DFT results

the ordered Cd$_{0.2}$Hg$_{0.8}$Te(100) surface in I$\bar{4}$m2, no. 119 (4.7 Å thick film) was studied in PBEsol+D3, where its EA equals 3.43 eV.
Cl on the S site (site 1 of 5) in a sheet of TiSn$_4$S$_{10}$ (5% Cl doping) was studied in DFT-HSE06 (remark: doubtful), where its M$_{tot}$ per cell equals 0.000 μ_B and its largest on-site spin moment equals 0.000 μ_B.
Within HSE06@PBE, a 2D form of ordered Sn$_{0.5}$Ge$_{0.5}$Se in Pmc2$_1$, no. 26 (layer count 1) is found to have a theoretical band gap E$_g$ of 1.48 eV.
the InGaAlAs$_3$(11$\bar{2}$0) surface in P3m1, no. 156 (4.1 Å thick film) was studied in DFT (LDA), where its ionisation energy equals 5.51 eV.
Within DFT-PBE, the w-BN(11$\bar{2}$0) surface (3.8 Å thick film) is found to have a surface energy per unit area of 2.45 J/m^2.
Zn substituting for Al (site 3 of 3) in In3Al3As5Sb in Cm (16.7% Zn) was studied in DFT-PBE, where its lattice constant a equals 14.09 Å, its b-axis length equals 4.239 Å, its c equals 12.17 Å, its mean distance between the dopant and its 4 nearest neighbours equals 2.511 Å and its volumetric strain based on volume per atom equals -0.229 %.
Ru$_2$NiPt$_3$Al$_6$ in Cm, no. 8 was studied in DFT-r2SCAN, where its density of states within about 0.4 eV of the Fermi energy equals 0.342 states/eV per atom and its energy relative to the composition-weighted average of RuNi$_2$Al$_3$ and RuPt$_2$Al$_3$ in their Cmmm forms equals 4.231 meV per atom.
ordered Sn$_{0.25}$Si$_{0.75}$C in P3m1, no. 156 was studied in DFT-HSE06, where its theoretical band gap E$_g$ equals 1.94 eV.
Within LAK, the ordered In$_{0.8}$Ga$_{0.2}$P$_{0.6}$As$_{0.4}$(11$\bar{2}$0) surface in R3m, no. 160 (6.2 Å thick film) is found to have a theoretical lowest direct bandgap of 1.064 eV.
ordered In$_{0.5}$Ga$_{0.5}$Sb$_{0.25}$P$_{0.75}$ in Fmm2, no. 42 was studied in DFT-PBE, where its effective mass of electrons equals 0.05 m_e.
FeCoSi$_4$ in C2/m, no. 12 was studied in DFT-PBEsol (remark: doubtful: the cell's symmetry or starting geometry may have kept it from a lower structure), where its mean NN distance equals 2.301 Å and its shortest interatomic distance equals 2.297 Å.
Within DFT-r2SCAN, the HfO$_2$(100) surface in Pca2$_1$, no. 29 (13.2 Å thick film) is found to have an EA of 2.72 eV. Measurements on HfO2 (phase not stated) find an electron affinity of 2.5 eV.
Within PET-OMat-S (machine-learned potential), Mg2Cd4ZnHgTe8 in Imm2 is found to have an E$_{form}$ of -0.52 eV atom⁻¹.
β-Sn in I41/amd was studied in DFT (LDA), where its lattice constant a equals 5.781 Å, its c equals 3.135 Å, its ρ$_{calc}$ equals 7.526 g/cc, its mean NN distance equals 2.995 Å and its shortest interatomic distance equals 2.995 Å. In experiments on Sn (I41/amd), a = 5.831, c = 3.182 Å (β) and the density is 7.298 g/cm³ (β (white, tetragonal)).
A neutral I vacancy defect in LiIO$_3$ in P3, no. 143 (30-atom supercell) was studied in TPSS, where its theoretical widest band gap in the vicinity of the Fermi level equals 1.887 eV and its theoretical electronic gap between occupied and empty levels equals 0.000 eV. In the lab, undoped LiIO3 (P63) shows a band gap of 4.37 eV (298 K).
AlB2-type HfB2 in P6/mmm (under +1.6% of biaxial strain in the (0001) plane) was studied in DFT-PBEsol, where its lattice constant a equals 3.176 Å and its c equals 3.421 Å. In experiments on unstrained HfB2 (ZrB2 type, hexagonal, P6/mmm), a = 3.141, c = 3.47 Å (X-ray diffraction).
Sc3Ga2N5 in Immm was studied in HSE06+D3(BJ)-ATM, where its theoretical band gap E$_g$ equals 2.17 eV.
Within DFT-PBE, ordered Si$_{0.5}$Ge$_{0.5}$CO$_4$ in P1, no. 1 is found to have a V/N of 12.6 Å^3/atom.
A (110) slab of HgS (about 12 Å thick, with selenium in place of the outermost sulfur) was studied in WC, where its EA equals 4.91 eV.
ordered Ga$_{0.5}$Al$_{0.5}$P$_{0.75}$As$_{0.25}$ in Cm, no. 8 was studied in DFT-PBE, where its harmonic mean of the directional hole effective masses equals 0.214 m_e.
ZrNBr in Pmmn, no. 59 was studied in PBE+D3(BJ), where its V/N equals 21.4 Å^3/atom. When it is measured, the volume is 21.37 Å³/atom (diffraction).
NiCuAl2 in P4/mmm was studied in DFT-PBE, where its lattice constant a equals 2.931 Å, its c equals 5.908 Å, its ρ$_{calc}$ equals 5.766 g/cc, its mean NN distance equals 2.525 Å and its avg. distance from Al to its 14 NNs equals 2.714 Å.
LuF$_3$ in P$\bar{3}$m1, no. 164 was studied in DFT-PBEsol, where its V/N equals 13.8 Å^3/atom.
Neutral Nb on the Ta site (site 5 of 5) in Ta$_5$NbN$_6$ in Pm, no. 6 (24-atom supercell) was studied in DFT-PBEsol, where its density of states within about 0.4 eV of the Fermi energy equals 0.116 states/eV per atom.
Within DFT-PBEsol, the (010) surface of ZrPtGe2 in Pmn21 (6.2 Å film) is found to have a mean NN distance of 2.595 Å, a film thickness (nucleus to nucleus) of 4.648 Å and a shortest interatomic distance of 2.515 Å.
Within DFT-HSE06, the (11-20) surface of Al3P2As in P3m1 (3.9 Å film) is found to have an ionisation energy of 6.39 eV.
Within PBE+D3, the NaCl-type RbBr(110) surface (4.8 Å thick film) is found to have an ionisation energy of 5.69 eV.
the LaNi$_2$Si(11$\bar{2}$0) surface in R$\bar{3}$m, no. 166 (6.0 Å thick film) was studied in DFT (LDA), where its density of states within about 0.2 eV of the Fermi energy equals 0.997 states/eV per atom.
Within DFT-PBE, the neutral F interstitial in InGaO$_3$ in P6$_3$/mmc, no. 194 (30-atom supercell) (remark: doubtful) is found to have a M$_{tot}$ per cell of 0.997 μ_B and a largest on-site spin moment of 0.210 μ_B.
the C54 TiSi$_2$(001) surface (8.6 Å thick film) was studied in DFT-PBEsol (remark: doubtful: it includes the strain energy of another functional's geometry), where its surface energy per unit area equals 2.24 J/m^2.
Within DFT-PBE, P on the S site (site 3 of 8) in ordered Cd$_{0.125}$Zn$_{0.875}$S in P3m1, no. 156 (4.17% P doping) (remark: doubtful) is found to have a M$_{tot}$ per cell of 0.128 μ_B and a largest on-site spin moment of 0.023 μ_B.
A neutral O vacancy defect (next to 1 Ti and 2 Zr) in ordered Hf$_{0.25}$Zr$_{0.5}$Ti$_{0.25}$O$_2$ in Cmmm, no. 65 (24-atom supercell) was studied in DFT-PBEsol, where its mean outward relaxation of the nearest neighbours around the defect equals 0.024 Å and its largest host-atom relaxation distance equals 0.156 Å.